Computed values

Calculations on rhombohedral Th₂Fe₇ [R-3m, no. 166] with DFT-r2SCAN yield a formation energy of 0.0 eV atom⁻¹. With DFT-r2SCAN, we obtain for the (111) surface of MgCu2-type ScFe₂ a surface formation energy of 2.1 J m-2. With DFT-r2SCAN, we obtain for GaTaN₂ [P6₃/mmc, no. 194] a ρ_calc of 11.60 g/cm^3, a decomposition energy ΔEd (compound minus competing phases) of 302 meV/atom and a cohesive energy of 5.80 eV atom⁻¹. With r2SCAN+rVV10, we obtain for Y₅As₄Te [Immm, no. 71] a bulk modulus B of 81 GPa. With DFT-r2SCAN, we obtain for LaFeRhSi₂ [I-4m2, no. 119] a mean atomic volume of 17 Å³ per atom. Calculations on Sc₂Rh₃In [P-3m1, no. 164] with DFT-r2SCAN yield a shear elastic modulus of 73 GPa and a Young's modulus E of 191 GPa. With r2SCAN+rVV10, we obtain for In4As3P [P-43m] a formation energy of -0.4 eV atom⁻¹. Calculations on CoNiSi₄ [R-3m, no. 166] with isotropic Eliashberg theory in r2SCAN yield an isotropic Eliashberg Tc of 0.0 K. With DFT-r2SCAN, we obtain for β-Li₂TiO₃ a formation energy of -2.9 eV atom⁻¹. Experiment gives it a formation enthalpy of -1670.7 kJ/mol (298.15 K). Calculations on AgCdGaTe₃ [Cc, no. 9] with DFT-HSE06 yield a calculated min. direct gap of 1.11 eV. Calculations on InTe [P63/mmc] with Boltzmann equation in r2SCAN+rVV10 yield a wave-like tunneling fraction of the lattice thermal conductivity at room temperature from the Boltzmann transport equation with r2SCAN of 0.49 %, a max-to-min anisotropy ratio of the phonon thermal conductivity at room temperature from r²SCAN BTE calculations of 5.82, a κ_lat along the lowest-conductivity axis (T = 300 K, BTE, r²SCAN) of 1.32 W/m-K, a r2SCAN BTE mode-averaged phonon linewidth normalized by frequency at room temperature of 1.10 % and an average κL at room temperature (BTE, r2SCAN) of 5.55 W/m-K. Experimentally, InTe (I4/mcm) has a thermal conductivity of 1 W/(m K) (300 K). Calculations on Hg₈Bi [P-1, no. 2] with r2SCAN+rVV10, for the best-conducting or the mean polarisation yield an Epl of the lowest plasmon mode (best-conducting or average polarization) of 7.55 eV.